{"formula": "Al₄P₂AsSb", "sg": "I4̄", "xc": "PBEsol", "E_form [eV per atom]": -0.4}
{"formula": "MgCd₂Hg₃Te₆", "sg": "P3m1", "xc": "r2SCAN", "wavenumber of the lowest-lying optical phonon at the Brillouin zone centre (negative if imaginary) [cm⁻¹]": 14.84, "mean κ_lat (T = 300 K) [W/m-K]": 1.308, "300 K lattice thermal conductivity (LTC) transverse to the c axis [W/m-K]": 1.450, "isotopically pure lattice thermal conductivity κ_pure at 300 K, averaged over x, y and z [W/m-K]": 1.316}
{"formula": "Li4AgCl5", "sg": "R3m", "case": "+2% uniaxial strain along [1-100]", "xc": "PBEsol", "remark": "without LO-TO splitting", "highest phonon wavenumber at q = 0 (without LO–TO splitting) [cm⁻¹]": 414}
{"formula": "InAl₂NAs₂", "sg": "Cm", "xc": "PBEsol", "isotropic aggregate V_S [km s⁻¹]": 2.903, "Debye temperature Θ_D from the average sound velocity [K]": 360.4}
{"formula": "TaV4CN4", "sg": "P3m1", "xc": "SevenNet-0 (machine-learned potential)", "remark": "without LO-TO splitting", "highest phonon wavenumber at q = 0 (without LO–TO splitting) [cm⁻¹]": 612}
{"formula": "MgYAuGa", "sg": "F4̄3m", "case": "+1% [110] uniaxial strain", "xc": "HSE06", "calculated E_g [eV]": 0.0}
{"formula": "Al₆AsSb₅", "sg": "P3m1", "xc": "PBEsol", "electron effective mass [m_e]": 0.12}
{"formula": "TbRu2B2", "sg": "I4/mmm", "xc": "PBEsol+SOC", "average DOS within approximately ±0.2 eV of the Fermi level [states/eV per atom]": 1.682, "maximum local spin moment [μ_B]": 5.758, "maximum magnitude of the site-projected orbital moment [μ_B]": 1.476}
{"formula": "CsRb₂AgF₄", "sg": "Imm2", "xc": "r2SCAN", "unit-cell edge length a [angstrom]": 3.812, "b [angstrom]": 6.752, "lattice parameter c [angstrom]": 13.60, "ρ_calc [g cm⁻³]": 4.629, "mean nearest-neighbour distance [angstrom]": 2.524}
{"formula": "BiCuOS", "sg": "P4/nmm", "xc": "PBEsol", "ρ_calc [g cm⁻³]": 8.520, "mean nearest-neighbour distance [angstrom]": 2.340, "unit-cell edge length a [angstrom]": 3.838, "lattice parameter c [angstrom]": 8.482, "average distance from the Bi site to its 4 nearest neighbors [angstrom]": 2.307, "expt.": "a = 3.868, c = 8.559 Å (tetragonal ZrCuSiAs type, 300 K, powder XRD)"}
{"formula": "Li₂MgCl₂Br₂", "sg": "Cmmm", "xc": "PBEsol+D3(BJ)", "wavenumber of the lowest-lying optical phonon at the Brillouin zone centre (negative if imaginary) [cm⁻¹]": 93.27}
{"formula": "HfTa₂Nb₃N₆", "sg": "P6̄m2", "xc": "HISS", "calculated E_g [eV]": 0.0}
{"formula": "MgGdCu₂", "sg": "Fm3̄m", "xc": "HSE06", "calculated E_g [eV]": 0.0}
{"formula": "Sc2InAlN4", "sg": "Pm", "case": "+1% biaxial strain in the (010) plane", "xc": "HSE06", "calculated E_g [eV]": 2.9}
{"formula": "Mg6HgSe3Te4", "sg": "R3m", "xc": "AM05", "E_form [eV per atom]": -0.9}
{"formula": "SrN₃F", "sg": "P2₁/m", "xc": "PBEsol", "static k value": 7}
{"formula": "TiV2Cu", "sg": "F-43m", "xc": "PBEsol", "C44 [GPa]": 66.09, "intraband plasma frequency ω_p (isotropic average) [eV]": 4.122, "(ρλ)_avg over directions [10⁻¹⁶ Ω m²]": 8.510, "VRH Poisson's ratio": 0.358, "longitudinal sound velocity v_l (polycrystalline) [km s⁻¹]": 6.014, "isotropic aggregate V_S [km s⁻¹]": 2.827}
{"formula": "CS2", "sg": "R-3c", "xc": "HSE06+D3(BJ)", "calculated E_g (direct) [eV]": 3.919}
{"formula": "CsLiCdSe2", "sg": "I-4m2", "xc": "PBEsol+D3(BJ)", "E_form [eV per atom]": -1.2}
{"formula": "Mg3HgS4", "sg": "Cmmm", "case": "+1.8% shear strain between [100] and [010]", "xc": "vdW-DF3-opt1", "remark": "doubtful: the gap is so narrow that the bands may be crossed or inverted", "calculated E_g [eV]": 0.1}
{"formula": "AgRhF₄", "sg": "Cmmm", "xc": "PBEsol0", "calculated E_g (direct) [eV]": 3.439}
{"formula": "AgSbO₃", "sg": "C2/m", "xc": "r2SCAN", "remark": "without LO-TO splitting", "highest phonon wavenumber at q = 0 (without LO–TO splitting) [cm⁻¹]": 658}
{"formula": "Sc₂RhZn", "sg": "Fm3̄m", "xc": "r2SCAN", "unit-cell edge length a [angstrom]": 6.535, "ρ_calc [g cm⁻³]": 6.145, "mean nearest-neighbour distance [angstrom]": 2.830}
{"formula": "LaNiSi", "sg": "I4₁md", "xc": "MACE-MPA-0 (machine-learned potential)", "remark": "without LO-TO splitting", "highest phonon wavenumber at q = 0 (without LO–TO splitting) [cm⁻¹]": 269}